Calculated properties

GGA-PBEsol gives YTaO4 in Pmn21 a lattice constant a of 3.985 Å, a lattice constant b of 6.556 Å, a lattice constant c of 9.967 Å, a density of 4.257 g/cm³ and a mean distance to the nearest neighbour of 1.938 Å. Experimentally, YTaO4 (phase not stated) has a density of 7.5 g/cm³ (Nb-activated phosphor).
PBE+D3(BJ) gives wurtzite cadmium(II) oxide in No. 186 a volume of 16 Å³ per atom. Experiment gives CdO (Fm-3m) a volume of 12.95 Å³/atom (diffraction).
GGA-PBE gives MnHg2Sn2 in Fmmm a magnetic moment of 0.2 μB per atom.
HSE predicts that Pb$_{2}$SnTiO$_{6}$ (lead tin titanium oxide) in No. 160 (remark: doubtful: the step to a band edge, which was taken from another method's bands, may not hold here) has a computed band gap of 4.1 eV.
r²SCAN gives ThCu$_{2}$Ge$_{2}$ (thorium copper germanide) in No. 139 a volume of 18 Å³ per atom.
HSE gives Pb$_{2}$ZrHfO$_{6}$ (lead zirconium hafnium oxide) in No. 123 a computed smallest direct gap of 3.516 eV.
MACE-MPA-0 (machine-learned potential) gives germanium carbide in No. 194 a volume of 11 Å³ per atom.
DFT-LDA predicts that a free-standing 2D crystal of Al$_{2}$TeSe (remark: doubtful) has an ionization energy of 5.6 eV.
GGA-PBEsol gives Ru$_{2}$CoNi intermetallic in No. 187 (remark: without LO-TO splitting) a highest zone-center phonon of 295 cm⁻¹.
GGA-PBEsol predicts that VWO$_{5}$ (vanadium tungsten oxide) in No. 38 has a formation energy of -2.2 eV per atom.
PBE+D3(BJ) gives LiH$_{2}$N in No. 138 a computed band gap of 3.5 eV.
PBE0 predicts that Bi$_{3}$InS$_{3}$Se$_{3}$ in No. 160 (under biaxial strain of +2% in the (001) plane) (remark: doubtful: the step to a band edge, which was taken from another method's bands, may not hold here) has a computed smallest direct gap of 1.418 eV.
GFN1-xTB (tight binding) predicts that SiGe in No. 51 (under biaxial strain of +1% in the (001) plane) has a volume of 23 Å³ per atom.
GGA-PBE predicts that V$_{3}$Hf$_{2}$Ta$_{3}$C$_{8}$ (vanadium hafnium tantalum carbide) in No. 6 (under biaxial strain of +3% in the (100) plane) (remark: doubtful) has an energy relative to the unstrained cell of 34.96 meV/atom.
HSE06@PBE gives Al$_{2}$PAs in No. 156 a computed smallest direct gap of 2.632 eV.
PBE+D3(BJ) gives chalcopyrite ZnSnP2 in I-42d (+1.5% uniaxial strain along [001]) a computed band gap of 0.8 eV. Experiment gives ZnSnP2 (chalcopyrite, I-42d) a band gap of 1.45 eV (300 K, direct, undoped).
GGA-PBEsol gives a free-standing 2D crystal of WSO$_{6}$ (remark: doubtful) a work function of 8.6 eV.
GFN1-xTB (tight binding) predicts that B$_{6}$N$_{5}$As in No. 155 (remark: without LO-TO splitting) has a highest zone-center phonon of 1385 cm⁻¹.
HSE gives Pb$_{3}$HfTi$_{2}$O$_{9}$ (lead hafnium titanium oxide) in No. 25 a computed smallest direct gap of 3.562 eV.
r²SCAN+D4 gives lanthanum aluminum oxide in No. 74 an electron effective mass of 0.61 electron masses.
GGA-PBEsol predicts that LaGeSn in No. 119 has a density of states within about 0.2 eV of the Fermi level of 0.414 states/eV per atom.
MS2 gives TaNbN$_{2}$ (tantalum niobium nitride) in No. 187 (under 6 GPa pressure) a density of states at the Fermi level of 0.171 states/eV per atom and a mean Fermi velocity of 4.702 10⁵ m/s.
DFT-LDA predicts that Hf$_{2}$CN in No. 166 (+2% uniaxial deformation along [0001]) has a density of states within about 0.2 eV of the Fermi level of 0.230 states/eV per atom, a mean Fermi velocity of 8.947 10⁵ m/s, an energy relative to the unstrained cell of 6.065 meV/atom and a uniaxial stress, positive in tension of 8.787 GPa.
PBE+D3(BJ) gives BiSbTe$_{3}$ in No. 160 (under biaxial strain of -0.75% in the (0001) plane) a lowest optical phonon at the zone centre (negative if imaginary) of 46.61 cm⁻¹.